Crystal, Space group, Functional, Remark, Formation energy [eV per atom], experiment
InGa2PSb2, I-4m2, SCAN, doubtful: it includes the strain energy of another functional's geometry, -0.2, -
LiDy3Cr2Co, Cmcm, DFT (PBE), -, 0.2, -
PbRu2SnO6, R3, rSCAN, doubtful: it includes the strain energy of another functional's geometry, -1.1, -
bismuth monotelluride, R-3m, PET-OMat-S (machine-learned potential), doubtful: it includes the strain energy of another functional's geometry, 0.0, "BiTe (P-3m1): formation enthalpy -34 kJ/mol, or -0.1762 eV/atom (298 K, EMF of concentration cells)"